Simulation summary

ZnMn2O4 (No. 141) was studied in PBE+U, where its spin magnetic moment of Mn equals 3.38 Bohr magnetons.
C-type Lu2O3 was studied in AM05, where its shear modulus (isotropic average) equals 71.5 GPa, its polycrystalline Young's modulus E equals 186 GPa, its orientation-averaged Poisson's ratio equals 0.299, its stiffness matrix element C11 equals 236 GPa, its stiffness matrix element C12 equals 114 GPa and its stiffness matrix element C13 equals 114 GPa. In experiments on Lu2O3 (Ia-3), the shear modulus is 69.31 GPa (Mn2O3 type, polycrystal, 293 K, 96% dense, resonance), the Young's modulus is 200 GPa (ceramic) and the Poisson's ratio is 0.287 (polycrystal, 95.7% dense, 293 K, sonic resonance).
CsErZnSe3 (No. 63) (based on the r²SCAN-rVV10 crystal structure) was studied in r2SCAN0 (remark: 4f levels left out), where its theoretical minimum vertical gap between the valence and conduction bands equals 4.09 eV. Experiment gives CsErZnSe3 (Cmcm) an optical gap of 2.56 eV (for the face normal to the 10.9 Å axis, at an unstated temperature, by optical absorption, on a single crystal).
RbBiGeS4 (P21/c) (on the r2SCAN+rVV10 structure) was studied in mBJ, where its theoretical bandgap energy equals 2.52 eV. In the lab, RbBiGeS4 (monoclinic) shows a band gap of 2.23 eV.
Within BEEF-vdW, zinc-blende MnS (remark: without LO-TO splitting) is found to have a highest-frequency Γ mode without LO–TO splitting of 266 cm⁻¹. Experimentally, MnS (rock salt, Fm-3m) has a highest zone-centre phonon of 185 cm⁻¹ (infrared reflectance).
NaFeO2 (Pna21) was studied in r2SCAN+D4, where its mean atomic volume equals 13.9 Å³/atom. Measurements on it find a volume of 13.60 Å³/atom (diffraction).
Within r2SCANh, BaMgF4 (Cmc21) is found to have a mean atomic volume of 14.4 Å³/atom. In the lab, it shows a volume of 14.47 Å³/atom (150 K, diffraction).
Within rVV10, spinel CuV2S4 is found to have a spin magnetic moment of Cu of 0.00 Bohr magnetons and a spin magnetic moment of V of 1.17 Bohr magnetons.